| crystal | symmetry | system | method | remark | result | experimental value |
|---|---|---|---|---|---|---|
| MgNa2SnS4 | I-4, no. 82 | - | PBEsol | doubtful: it relaxed to a cell whose proportions differ from the given one's by over 8% | elastic constant C33 20.22 GPa; elastic constant C44 14.81 GPa; highest zone-centre vibration of the computed cell 362.6 cm⁻¹; Poisson's ratio (Hill average) 0.363; longitudinal speed of sound in a polycrystal 3.662 km/s; transverse speed of sound in a polycrystal 1.697 km/s | - |
| InGaBP3 | P3m1, no. 156 | -3% [0001] uniaxial strain | PBEsol | - | mean transverse strain 0.829 % | - |
| ScFe2In | Fm-3m, no. 225 | - | PBEsol+SOC | - | net magnetic moment 0.81 μB/atom | - |
| KCu3Se2 | P-3m1, no. 164 | - | PBEsol | - | elastic Debye temperature 183.6 K | - |
| Hf2CSn | R3m | - | MACE-MPA-0 (machine-learned potential) | - | formation energy -0.79 eV/atom | - |
| ZnThBr6 | C2/m, no. 12 | - | r2SCAN+D3(BJ) | without LO-TO splitting | highest zone-center phonon frequency 197 cm-1 | - |
| ZnSb2S | R3m, no. 160 | - | PET-OMAD-S+D3(BJ) (machine-learned potential) | - | lowest optical phonon at the zone centre (negative if imaginary) 35.35 cm⁻¹ | - |
| La5YO9 | P31m | - | PBEsol | - | elastic Debye temperature 344.1 K | - |
| Mg2Hg2Se3Te | P3m1 | -1% biaxial strain in the (0001) plane | r²SCAN | - | strain normal to the (0001) plane 0.840 % | - |
| CdZnSeTe | I212121, no. 24 | - | DD-r2SCANH | - | computed smallest direct gap 1.849 eV | - |
| NbW | Cmm2, no. 35 | - | r²SCAN | - | phonon-limited resistivity at 300 K 8.3 μΩ cm | - |
| ScGa2AlN4 | I-4, no. 82 | - | PBEsol | - | hole mass (harmonic mean over directions) 2.631 m_e; shear modulus (Hill average) 73.86 GPa; Young's modulus (Hill average) 194.7 GPa; elastic constant C11 235.9 GPa; elastic constant C12 146.2 GPa | - |
| NaLi3Be2S4 | Cm, no. 8 | - | PET-OMAD-S (machine-learned potential) | - | lowest optical phonon at the zone centre (negative if imaginary) 82.41 cm⁻¹ | - |
| PdCu4Sn | F-43m, no. 216 | - | WC | doubtful: it includes the strain energy of another functional's geometry | formation energy -0.08 eV/atom | - |
| MnP-type PdSi | Pnma | -1% biaxial strain in the (001) plane | r²SCAN | - | lattice constant a 5.513 Å; lattice constant b 3.420 Å; lattice constant c 6.203 Å; density 7.640 g/cm³; mean distance to the nearest neighbour 2.431 Å; shortest distance from Si to its first shell of neighbours 2.431 Å | PdSi (Pnma): a = 5.617, b = 3.391, c = 6.153 Å (diffraction, on the paper's own axes); unstrained PdSi (MnP type, Pnma): density 7.62 g/cm³ (X-ray density) |
| Hf2CuSn | P4/mmm, no. 123 | - | PBEsol | - | elastic constant C13 109.2 GPa; elastic constant C33 175.4 GPa; elastic constant C44 88.01 GPa; Drude plasma energy (mean over directions) 4.668 eV; Drude plasma energy (in the basal plane) 4.930 eV; Drude plasma energy (along c) 4.094 eV | - |
| ScYPt2 | Amm2, no. 38 | - | r²SCAN | - | electron-phonon coupling constant λ 0.369; electrons' mean free path at 300 K 6.060 nm | - |
| CuV2O6 (copper metavanadate) | P-1, no. 2 | -0.5% [001] uniaxial strain | HSE06 | - | net magnetic moment 0.11 μB/atom | - |
| Rb2AuI | Fm-3m | - | WC | - | computed band gap 2.72 eV | - |
| WVC2 | P31m | - | HSE06 | - | lowest optical phonon at the zone centre (negative if imaginary) 117.9 cm⁻¹ | - |
| SbRh3 | Pm-3m | - | HSE06 | - | density of states within about 0.2 eV of the Fermi level 0.257 states/eV per atom; mean Fermi velocity 4.877 10⁵ m/s | - |
| InGa3NAs3 | Cm, no. 8 | - | HISS | - | energy of mixing from Ga4NAs3 and In4NAs3 in the Cm structure 61.50 meV/atom | - |
| ZnYPd2 | P4/mmm, no. 123 | - | TM | - | density of states within about 0.2 eV of the Fermi level 0.416 states/eV per atom; mean Fermi velocity 6.021 10⁵ m/s | - |
| Zn3CdSSe2Te | P1 | +1.6% uniaxial strain along [001] | HSE06 | - | computed band gap 1.96 eV | - |